First-principles data

DFT (r2SCAN) gives the (010) face of orthorhombic Mn3Fe (Immm) a surface energy γ of 2.1 J/m^2. DFT (r2SCAN) gives the (111) face of orthorhombic ordered Zr0.5Ti0.5Ni (Amm2) (no spin) a surface energy γ of 1.8 J/m^2. DFT (r2SCAN) predicts that the (100) face of monoclinic Pd8Ga2Te (C2/m) has a surface energy γ of 1.2 J/m^2. rev-vdW-DF2 predicts that orthorhombic ZrTe5 (Cmcm) has an average volume per atom of 34 A^3/atom. DFT (PBEsol) predicts that cubic CaCu3Ru4O12 (Im-3) has an average volume per atom of 10 A^3/atom. When CaCu3Ru4O12 (Im-3) is measured, the volume is 10.25 Å³/atom (diffraction). r2SCAN+U gives Ca4Mn3O10 (Pbca) a formation enthalpy of -2.6 eV per atom. DFT (r2SCAN) gives Si2ON2 (Cmc21) an average volume per atom of 12 A^3/atom. Experiment gives it a volume of 11.70 Å³/atom (diffraction). DFT (r2SCAN) predicts that the (001) face of monoclinic Mn5Al (P2/m) has a surface energy γ of 1.7 J/m^2. DFT (r2SCAN) gives hexagonal Zr2PbN (P6_3/mmc) a formation enthalpy of -1.1 eV per atom. G0W0 from r2SCAN (with r2SCAN's spin-orbit coupling added) predicts that monoclinic Rb2SiS3 (C2/m) has a computed Eg^dir (G0W0+SOC) of 5.24 eV and a computed ΔEg (direct minus fundamental, SOC-corrected G0W0) of 0.08 eV. DFT (r2SCAN) gives monoclinic Mg2CdSe3 (Cc) a clamped-ion permittivity ε∞ computed with the r2SCAN functional of 4.83. hybrid DFT (HSE06) predicts that rhombohedral MgAl10O16 (R3m) has a computed energy gap of 6.6 eV.